Calculated properties

## GeSi5 [Imm2], +3% uniaxial strain along [001]
HSE06@PBE results
theoretical band gap: 0.92 eV

## ordered Mg0.5Zn0.5O [R-3m]
GW (G0W0 from PBE) results
theoretical band gap: 4.53 eV
experiment: Mg0.5Zn0.5O (alloy, P63mc): band gap = 4.5 eV (film)